Computed values

compound	symmetry	method	remark	mean atomic volume [A^3/atom]	lab value
LaAg5Zn7	C2, #5	r2SCAN	-	18	-
Ca2RhF8	C2/m, #12	HSE06	-	14	-
As4Te3S3	Cm, #8	rev-vdW-DF2	-	25	-
SrCaAuAl	Amm2, #38	PBEsol	-	28	-
TiGeO4	I-4m2, #119	r2SCAN	-	11	-
Al3Ga3N5P	P1, #1	HSE06	-	12	-
NiAg2CuIr3	Cm, #8	PBEsol	-	14	-
NaYSSe	R3m, #160	MACE-MPA-0 (machine-learned potential)	-	25	-
Sr2Ag6In	P-3m1, #164	PET-MAD-S 1.6 (machine-learned potential)	-	23	-
Fe3Si	Fm-3m	PBEsol	-	11	volume 11.24 Å³/atom (diffraction)
BaZrO3	R-3c, #167	r2SCAN	-	15	BaZrO3 (Pm-3m): volume 14.73 Å³/atom (diffraction)
CaNbVO6	Cm, #8	PBEsol	doubtful: the cells may differ in a second way, such as a distortion that only some of them made, so their differences needn't come from the stated change	13	-
La2Cu5PdAl	Cm	PET-OMat-S (machine-learned potential)	-	18	-
Mg2CdZnTe4	R3m	MACE-MPA-0 (machine-learned potential)	-	34	-
Co3NiSe4S4	C2/m, #12	r²SCAN+rVV10	-	16	-
Rb2Ba2AsSb	P4mm, #99	PBEsol	-	46	-
Na2PtC6N6	P-31m	r²SCAN-L	-	17	-
Ca2Ti3PbO10	P-1, #2	PBEsol	-	13	-
CdI2-type HfTe2	-	r²SCAN+D3(BJ)	-	31	-
2H-Ag	-	EAM (force field)	-	17	volume 17.81 Å³/atom (diffraction)
MgSc5Pt4	P4/mmm, #123	r2SCAN	-	19	-
Pd3Te2Se2	Cm	PBEsol	-	21	-
Nb2MnFe2Al	Cmcm, #63	PET-OMat-S (machine-learned potential)	-	14	-
Mn2ZnAl	P4/mmm, #123	r2SCAN	-	14	-
Cs2MgCl4	I4/mmm, #139	MS1	-	32	Cs2MgCl4 (Pnma): volume 34.72 Å³/atom (diffraction)
TaPtAl	F-43m	r2SCAN	-	18	-
SbAsSSe2	Cm	PET-OMat-S+D3(BJ) (machine-learned potential)	-	24	-
LaScPt2	P4/mmm, #123	r2SCAN	-	21	-
CoIn2Cu2	Fmmm, #69	MACE-MPA-0 (machine-learned potential)	-	17	-
Pd8Ni3Pt	P1, #1	PBEsol	-	14	-
Sc4Ta2B3C	P1, #1	HSEsol	-	16	-
BaCaRuAlO6	F-43m	PBEsol	not the ground state	11	-